We ran vdW-DF2 on MgCd2ZnTe4 (No. 25) and found that its calculated max. energy gap near EF is 1.048 eV and its calculated HOMO-LUMO energy gap ΔEHL is 1.048 eV.

When Zn-site Hg (HgZn) (site 1 of 4) in BeZn7Te8 (No. 38) (1-in-14 replacement) is calculated with HSE06, the calculated max. energy gap near EF is 2.172 eV and the calculated HOMO-LUMO energy gap ΔEHL is 2.172 eV.

When Bi-site Ag (AgBi) (site 1 of 2) in rhombohedral BaBiO3 (25% Ag doping) is calculated with HSE06, the calculated max. energy gap near EF is 0.731 eV and the calculated HOMO-LUMO energy gap ΔEHL is 0.000 eV.

When In2AlN3 (No. 186) is calculated with HSE06, the calculated max. energy gap near EF is 1.551 eV and the calculated HOMO-LUMO energy gap ΔEHL is 1.551 eV.

When O substituting for Cl in Cs2SeF4Cl2 (I4/m) (1 in 8) is calculated with PBE0 (remark: doubtful), the calculated max. energy gap near EF is 2.481 eV.

When LiCoC4O4 (No. 215) is calculated with r2SCAN, the calculated max. energy gap near EF is 4.387 eV and the calculated HOMO-LUMO energy gap ΔEHL is 4.387 eV.

As measured, undoped CaAlSiN3 (orthorhombic, Cmc21) has a band gap of 4.91 eV. We ran DD-r2SCANH on neutral O in an interstitial position (O_i) in CaAlSiN3 (No. 4) (supercell of 36 atoms) and found that its calculated max. energy gap near EF is 5.916 eV and its calculated HOMO-LUMO energy gap ΔEHL is 5.916 eV.

We ran r2SCAN on a neutral As vacancy (VAs) (site 3 of 3) in Al6PAs5 (No. 21) (supercell of 48 atoms) and found that its calculated max. energy gap near EF is 0.667 eV and its calculated HOMO-LUMO energy gap ΔEHL is 0.536 eV.

We ran HSE06 on rhombohedral BiAlO3 and found that its calculated max. energy gap near EF is 4.230 eV and its calculated HOMO-LUMO energy gap ΔEHL is 4.230 eV.

Experimentally, Cu2ZnGeS4 (I-4) has a band gap of 2.25 eV (single crystal, spectroscopic ellipsometry at room temperature). We ran vdW-DF3-opt2 on kesterite Cu2ZnGeS4 and found that its calculated max. energy gap near EF is 0.592 eV and its calculated HOMO-LUMO energy gap ΔEHL is 0.592 eV.

When neutral Cu in an interstitial position (Cu_i) in BaSe2O5 (No. 15) (supercell of 32 atoms) is calculated with r2SCAN+D4, the calculated max. energy gap near EF is 1.256 eV and the calculated HOMO-LUMO energy gap ΔEHL is 1.256 eV.

As measured, undoped AgInS2 (tetragonal chalcopyrite, I-42d) has a band gap of 1.87 eV. We ran HSE06 on Y substituting for Ag in chalcopyrite AgInS2 (I-42d) (1 in 8) and found that its calculated max. energy gap near EF is 1.267 eV and its calculated HOMO-LUMO energy gap ΔEHL is 0.000 eV.

We ran HSE12s on neutral interstitial As (As_i) in Ga3Al2N2As3 (No. 8) (supercell of 40 atoms) and found that its calculated max. energy gap near EF is 0.400 eV, its calculated HOMO-LUMO energy gap ΔEHL is 0.400 eV, its net spin magnetization integrated over the cell is 1 μB and its largest atomic spin magnetic moment is 0.133 μB.

When Mg2CuGaS4 (No. 121) is calculated with HISS, the calculated max. energy gap near EF is 3.674 eV and the calculated HOMO-LUMO energy gap ΔEHL is 3.674 eV.

When BaZrSiO5 (No. 15) is calculated with HSE06, the calculated max. energy gap near EF is 5.672 eV and the calculated HOMO-LUMO energy gap ΔEHL is 5.672 eV.

When Sc2GeTe4 (No. 12) is calculated with HSE06, the calculated max. energy gap near EF is 0.848 eV and the calculated HOMO-LUMO energy gap ΔEHL is 0.848 eV.

When a neutral I vacancy (VI) (2-fold site) in AlBrI2 (No. 8) (supercell of 36 atoms) is calculated with DD-r2SCANH, the calculated max. energy gap near EF is 2.126 eV, the calculated HOMO-LUMO energy gap ΔEHL is 0.663 eV, the net spin magnetization integrated over the cell is 1 μB and the largest atomic spin magnetic moment is 0.125 μB.

When a neutral O vacancy (VO) (site 4 of 7) in MgCd2Zn4O7 (No. 8) (supercell of 42 atoms) is calculated with LDA, the calculated max. energy gap near EF is 0.689 eV and the calculated HOMO-LUMO energy gap ΔEHL is 0.689 eV.

When Ga-site Al (AlGa) in TlGaF6 (No. 148) (1-in-4 replacement) is calculated with r2SCAN+D3(BJ), the calculated max. energy gap near EF is 3.635 eV and the calculated HOMO-LUMO energy gap ΔEHL is 3.635 eV.

We ran TASK on Ga3Al3As2Sb4 (No. 25) and found that its calculated max. energy gap near EF is 0.841 eV and its calculated HOMO-LUMO energy gap ΔEHL is 0.841 eV.

When undoped CuAlSe2 (I-42d) is measured, the band gap is 2.61 eV (diffuse reflectance). When a neutral Se vacancy (VSe) in CuAlSe2 (No. 84) (supercell of 32 atoms) is calculated with HSE06, the calculated max. energy gap near EF is 3.300 eV and the calculated HOMO-LUMO energy gap ΔEHL is 3.300 eV.

In experiments on undoped ZnTe (F-43m), the band gap is 2.39 eV (2 K). We ran r2SCAN on Zn-site Hg (HgZn) in ZnTe (No. 181) (3.7% Hg doping) and found that its calculated max. energy gap near EF is 0.869 eV and its calculated HOMO-LUMO energy gap ΔEHL is 0.869 eV.

We ran HSE06 on Cl substituting for O (site 2 of 3) in K6Fe2O5 (Cm) (1 in 10) and found that its calculated max. energy gap near EF is 2.002 eV, its calculated HOMO-LUMO energy gap ΔEHL is 2.002 eV, its net spin magnetization integrated over the cell is 1 μB and its largest atomic spin magnetic moment is 3.417 μB.

We ran HSE06 on a neutral Al vacancy (VAl) (site 1 of 2) in Ga2Al3As5 (No. 5) (supercell of 40 atoms) and found that its calculated max. energy gap near EF is 1.195 eV, its calculated HOMO-LUMO energy gap ΔEHL is 0.423 eV, its net spin magnetization integrated over the cell is 3 μB and its largest atomic spin magnetic moment is 0.331 μB.

When Al-site Hg (HgAl) in Sc3InAl2N6 (No. 47) (1-in-8 replacement) is calculated with PBEsol, the calculated max. energy gap near EF is 0.580 eV and the calculated HOMO-LUMO energy gap ΔEHL is 0.000 eV.

We ran r2SCAN+rVV10+SOC on Pb substituting for Ag in Y3Ag3SnSe8 (R-3m) (1 in 6) and found that its calculated max. energy gap near EF is 0.759 eV and its calculated HOMO-LUMO energy gap ΔEHL is 0.000 eV.

When a neutral Pt vacancy (VPt) in Ti2Pt2InSb (No. 122) (supercell of 24 atoms) is calculated with HSE12s, the calculated max. energy gap near EF is 0.452 eV and the calculated HOMO-LUMO energy gap ΔEHL is 0.452 eV.

When a neutral Na-on-Ba antisite defect (NaBa) in NaBa3SbO6 (No. 167) (supercell of 44 atoms) is calculated with DSH, the calculated max. energy gap near EF is 4.654 eV, the calculated HOMO-LUMO energy gap ΔEHL is 0.963 eV, the net spin magnetization integrated over the cell is 1 μB and the largest atomic spin magnetic moment is 0.302 μB.

When Rb-site Cs (CsRb) in RbTlIn2Cl4 (No. 10) (1-in-4 replacement) is calculated with HSE06, the calculated max. energy gap near EF is 3.099 eV and the calculated HOMO-LUMO energy gap ΔEHL is 3.099 eV.

When Sb substituting for Ti in beta-Al2TiO5 (Cmcm) (1 in 6) is calculated with DD-RSH-CAM, the calculated max. energy gap near EF is 4.288 eV, the calculated HOMO-LUMO energy gap ΔEHL is 2.200 eV, the net spin magnetization integrated over the cell is 1 μB and the largest atomic spin magnetic moment is 0.186 μB.

As measured, undoped ZrO2 (tetragonal, P42/nmc) has a band gap of 5.8 eV. When Zr-site Na (NaZr) in tetragonal ZrO2 (1-in-8 replacement) is calculated with TPSSh, the calculated max. energy gap near EF is 3.760 eV, the calculated HOMO-LUMO energy gap ΔEHL is 0.000 eV, the net spin magnetization integrated over the cell is 3 μB and the largest atomic spin magnetic moment is 0.299 μB.

When a neutral Al vacancy (VAl) in CuAlF6 (No. 148) (supercell of 32 atoms) is calculated with RS-DDH, the calculated max. energy gap near EF is 2.340 eV, the calculated HOMO-LUMO energy gap ΔEHL is 2.340 eV, the net spin magnetization integrated over the cell is 5 μB and the largest atomic spin magnetic moment is 1.274 μB.